DFT results

Compound  Symmetry  Case  measured  Functional  Remark  Result
Ag2Sn2Se3  R-3m  -  -  GGA-PBE  -  calculated minimum direct band gap 0.30 eV
LiBaSb  P63/mmc  -  -  r²SCANh  -  calculated minimum direct band gap 1.67 eV; ρ_calc 4.58 g/cm^3; energy relative to the most stable decomposition products -68 meV/atom
Li3Zn2Sn4  P63/mmc  -  -  r²SCAN  -  net magnetic moment μ 0.00 Bohr magnetons per atom
Ti5PtBi2  I4/mcm  -  -  GGA-PBE  -  V/N 19.0 Å³ per atom
KPt2Cd4  P4/mmm  -  -  r²SCAN  -  modulus of rigidity (G) 14 GPa; elastic modulus (E) 38 GPa
CoNi14In7  Amm2  double counting: fixed, kelvin: 600  -  PBEsol+DMFT at 600 K with a fixed double counting, paramagnetic  -  paramagnetic DMFT band gap 0.0 eV; DMFT mass enhancement 1.9; Sommerfeld parameter γ per f.u. in dynamical mean-field theory (DMFT) 88.5 mJ/(mol K²); largest dynamically screened local magnetic moment along a single axis in the paramagnetic phase (DMFT) 1.0 μB; largest instantaneous local magnetic moment along one axis from DMFT 1.60 μB
CaMoF3  Pm-3m  -  -  r²SCAN  the magnetic order is undecided  maximum atomic magnetic moment μ_max 4.15 μB; magnetic polarization J 0.00 T; magnetic energy difference ΔE = E_other − E_FM (lowest-energy other order) -3.6 meV per magnetic atom
Hg2TeBr6  P1  -  -  r²SCAN+rVV10  -  ρ_calc 5.76 g/cm^3; energy relative to the most stable decomposition products 71 meV/atom; atomization energy per atom 1.84 eV per atom
vacancy-ordered double perovskite Cs2ZrBr6  Fm-3m  -  Cs2ZrBr6 (Fm-3m): optical gap = 3.76 eV (nanostructure, UV-visible absorption onset)  HSE  -  calculated minimum direct band gap 3.94 eV
niobium iron antimonide  P63mc  -  -  r²SCAN  -  ΔH_f -0.04 eV per atom
silica  I4132  -  SiO2 (α-tridymite): formation enthalpy = -909.06 kJ/mol (298 K)  r²SCAN  -  ΔH_f -2.83 eV per atom
CsInSn2Se6  P1  start: r²SCAN  -  G0W0 from r²SCAN  -  smallest direct energy gap from single-shot GW with r²SCAN orbitals and eigenvalues 2.64 eV; difference between the direct and fundamental band gaps (G0W0 from r2SCAN) 0.00 eV
HfIr2Cu  Fm-3m  -  -  r²SCAN  -  net magnetic moment μ 0.00 Bohr magnetons per atom
Ni3Cu  R-3m  -  -  r²SCAN  -  V/N 10.7 Å³ per atom
L12 TiNi3  -  -  -  r²SCAN  -  ρ_calc 8.16 g/cm^3; energy relative to the most stable decomposition products 17 meV/atom; atomization energy per atom 5.11 eV per atom; electronic DOS g(E_F) 0.18 per eV per atom
CsMnNbO4  I-4  -  -  r²SCAN+U  -  V/N 23.3 Å³ per atom
V2Cl5F  Fdd2  -  -  r²SCAN+U  -  V/N 23.0 Å³ per atom
Nd3Re2B10  P2/m  -  -  GGA-PBE  -  modulus of rigidity (G) 149 GPa; elastic modulus (E) 355 GPa
BaHgSe2  Pmc21  -  -  HSEsol  -  ΔH_f -1.35 eV per atom
Ni4PdPt  P4/mmm  -  -  r²SCAN  -  ρ_calc 12.13 g/cm^3; energy relative to the most stable decomposition products 24 meV/atom; atomization energy per atom 4.77 eV per atom; electronic DOS g(E_F) 1.26 per eV per atom
Ba2GdWO6  R-3  -  -  r²SCAN+U  -  ΔH_f -3.11 eV per atom
CaNi2Si2  I4/mmm  -  -  r²SCAN  -  net magnetic moment μ 0.00 Bohr magnetons per atom
BaSr4S5  P4/mmm  -  -  r²SCANh  -  V/N 28.8 Å³ per atom
SrCuSb  P63/mmc  -  -  r²SCAN  -  ΔH_f -0.83 eV per atom